Computed values

Within DFT-PBE, Sn2STe (space group Pm) (-0.75% biaxial strain in the (010) plane) is found to have an energy relative to the unstrained cell of 0.539 meV/atom and a mean in-plane stress, positive in tension of -0.377 GPa.
Within r²SCAN+rVV10, alpha-mercurous molybdate is found to have a mean electron mass of 0.60 m_e.
Ca1 Cl1 F1 (space group P6₃/mmc) (-0.75% uniaxial strain along [1-100]) was studied in PBE+D3, where its hole mass (harmonic mean over directions) equals 1.397 m_e.
A 2D sheet of Mo1 S1 Te1 (-1.5% biaxial strain in its plane) was studied in Stillinger-Weber (force field) (remark: without LO-TO splitting), where its top optical phonon equals 487 cm-1.
tetragonal barium peroxide (+1.8% shear strain between [001] and [100]) was studied in PBEsol+D3(BJ), where its mean electron mass equals 0.56 m_e.
Bi1 Cl6 Li1 (space group R-3) was studied in AM05, where its calculated smallest direct gap equals 0.223 eV.
Within DFT (r2SCAN), tantalum tetratelluride (space group P4/mcc) (remark: doubtful: it includes the strain energy of another functional's geometry) is found to have an energy of formation of -0.3 eV/atom.
Within DFT-PBE, Cr1 Fe1 Pt2 (space group Pmmm) is found to have a density of states within about 0.4 eV of the Fermi level of 0.883 states/eV per atom and a largest spin moment on one atom of 2.990 μB.
Within revPBE, Al3 Au2 Ga3 Ir2 (space group Pm) is found to have a density of states within about 0.2 eV of the Fermi level of 0.208 states/eV per atom.
ordered Sn₀.₅Ge₀.₅Te (space group Pm) was studied in PET-OMat-S (machine-learned potential), where its lowest optical phonon at the zone centre (negative if imaginary) equals 43.75 cm⁻¹.
TiNiAl2 (space group Fm-3m) (at 4.5 GPa) was studied in DFT-PBEsol, where its density equals 5.015 g/cm³, its mean distance to the nearest neighbour equals 2.584 Å and its mean distance from the Ti site to its 12 nearest neighbours equals 2.718 Å.
Within rSCAN, C5 Hf2 Mo2 Nb2 (space group Cm) is found to have a density of states within about 0.4 eV of the Fermi level of 0.337 states/eV per atom.
Fe1 Mn2 Pt1 (space group Pmmm) (on the lattice of FePd2Pt) was studied in DFT-PBE, where its net moment equals 2.4 μB/atom.
Within GW (G0W0@LDA), rock-salt lithium chloride (at 6 GPa) is found to have a calculated smallest direct gap of 9.870 eV. Experimentally, LiCl (NaCl structure, Fm-3m) at ambient pressure has a band gap of 9.4 eV.
titanium orthosilicate (space group P-6m2) (+1% uniaxial strain along [11-20]) was studied in rigid-ion Morse (force field), where its volume equals 20 Å³/atom.
Within GW (G0W0@PBE), cubic BaSnO3 (space group Pm-3m) (+1% uniaxial strain along [001]) is found to have a calculated band gap of 1.9 eV. Measurements on unstrained BaSnO3 (cubic perovskite, Pm-3m) find a band gap of 2.99 eV (single crystal, 300 K, optical absorption).
Ag2 Pb2 Sr1 Zr1 (space group P-62m) (at 2 GPa) was studied in DFT-PBE, where its lattice constant a equals 7.372 Å, its lattice constant c equals 9.437 Å, its density equals 9.073 g/cm³, its mean distance to the nearest neighbour equals 2.967 Å and its mean distance from the Sr site to its 16 nearest neighbours equals 3.601 Å.
Within DFT-PBEsol, titanium dioxide (space group P4₂/nmc) (on the lattice of HfO2) is found to have a lowest optical phonon at the zone centre (negative if imaginary) of -124.2 cm⁻¹, a mean electronic relative permittivity of 8.718, a long-wavelength refractive index (mean over directions) of 2.953 and a birefringence (extraordinary less ordinary index) of -0.580. In the lab, unstrained TiO2 (anatase, I41/amd) shows a refractive index of 2.49. In the lab, unstrained TiO2 (rutile, P42/mnm) shows an electronic permittivity of 7.37 (weighted mean over directions) and a size of the birefringence of 0.287 (mean value).
Within DFT-PBE, Mn6 N2 Na1 Zn1 (space group P4/mmm) is found to have a density of states within about 0.2 eV of the Fermi level of 0.750 states/eV per atom, a spin polarisation near the Fermi level of -28.51 % and a largest spin moment on one atom of 3.039 μB.
Within MACE-MPA-0 (machine-learned potential), Al1 As3 Ga3 Sb1 (space group Cm) (+3.6% shear strain between [010] and [100]) is found to have an energy relative to the unstrained cell of 2.151 meV/atom and a shear stress of 0.773 GPa.
neodymium orthoborate (space group Pnma) (at 3 GPa) was studied in MACE-MPA-0 (machine-learned potential), where its volume equals 12 Å³/atom. When NdBO3 (Pnma) at ambient pressure is measured, the volume is 11.73 Å³/atom (diffraction).
Within DFT-PBE, Ca1 O6 Pb1 Sn1 Ti1 (space group I-4) is found to have an energy of formation of -2.2 eV/atom.
Within DFT-PBEsol, anhydrite (calcium sulfate) (-1.6% biaxial strain in the (001) plane) is found to have a static permittivity of 7. In the lab, unstrained CaSO4 (anhydrite, Cmcm) shows a static permittivity of 6.3.
Within PET-MAD-S 1.6+D3(BJ) (machine-learned potential), stannite copper cadmium tin selenide (space group I-42m) (+1% uniaxial strain along [110]) is found to have an energy relative to the unstrained cell of 0.414 meV/atom and a uniaxial stress, positive in tension of 0.561 GPa.
MoSSe (space group P-6m2) (at 1 GPa) was studied in GW (G0W0@PBE), where its calculated band gap equals 1.0 eV. Experiment gives MoSSe (P3m1) an optical gap of 1.68 eV (film, 1 layer, photoluminescence).
Within MS2, Bi1 Ca1 O3 (space group P2₁/c) (remark: doubtful: it includes the strain energy of another functional's geometry) is found to have an energy of formation of -2.0 eV/atom.
Within DFT-PBEsol, CaIrO3-type gallium oxide is found to have a density of 6.721 g/cm³, a mean distance to the nearest neighbour of 1.961 Å, a lattice constant a of 2.792 Å, a lattice constant b of 9.284 Å, a lattice constant c of 7.147 Å and a shortest distance from Ga to another atom of 1.949 Å. Experimentally, Ga2O3 (α (corundum type), R-3c) has a density of 6.4762 g/cm³ (297 K, X-ray density).
Al1 B1 Hf6 Sb1 (space group P-6) (on the lattice of Ti6AlBSb) was studied in DFT (r2SCAN), where its calculated band gap equals 0.0 eV.
Al5 As2 P2 Sb1 (space group R3m) was studied in DFT (LDA), where its mean electron mass equals 0.33 m_e.
Within SCAN, Pb1 Se1 Sn1 Te1 (space group P4/mmm) is found to have a volume of 31 Å³/atom.
Within DFT-PBEsol, Mo3 Si5 Ti3 (space group Cm) is found to have a density of states within about 0.4 eV of the Fermi level of 0.643 states/eV per atom.
ScGaO3 (space group Pm-3m) was studied in DFT-PBEsol, where its Poisson's ratio (Hill average) equals 0.429.